| Formula | Space group | Case | Method | Remark | top zone-centre optical mode [cm⁻¹] | lab value |
|---|---|---|---|---|---|---|
| Lu4CS3 | I4/mmm | - | DFT (PBEsol) | without LO-TO splitting | 504 | - |
| intermetallic Ba2Cu2In | Immm | - | DFT (PBEsol) | without LO-TO splitting | 118 | - |
| WTi5C3N3 | P4mm | - | PET-MAD-S 1.6 (machine-learned potential) | without LO-TO splitting | 626 | - |
| Cd3Te2Cl2 | I213 | - | r2SCAN meta-GGA | without LO-TO splitting | 193 | - |
| 1T-PdSe2 | P-3m1 | +2.25% shear strain between [0001] and [1-100] | r2SCAN meta-GGA | without LO-TO splitting | 231 | unstrained PdSe2 (orthorhombic puckered pentagonal layered, Pbca): highest zone-centre phonon 271.5 cm⁻¹ (300 K, Raman) |
| Sr3PdAs4 (strontium palladium arsenide) | Immm | under biaxial strain of +1.2% in the (001) plane | r2SCAN meta-GGA | without LO-TO splitting | 228 | - |
| SrNiRuGe2 (strontium nickel ruthenium germanide) | I-4m2 | - | MACE-MPA-0 (machine-learned potential) | without LO-TO splitting | 234 | - |
| Ga4PAs3 | Pm | - | r2SCAN meta-GGA | without LO-TO splitting | 354 | - |
| La2RhCuC (lanthanum rhodium copper carbide) | P4/mmm | - | vdW-DF2 | without LO-TO splitting | 634 | - |
| ZrTiNi2Cu2In2 | P-4m2 | keeping the ZrTiPd2Cu2In2 lattice | MACE-MPA-0 (machine-learned potential) | without LO-TO splitting | 177 | - |
| intermetallic MgNbPt2 | P4/mmm | - | r2SCAN meta-GGA | without LO-TO splitting | 302 | - |
| intermetallic RhZn | Pm-3m | - | DFT (PBEsol) | without LO-TO splitting | 234 | - |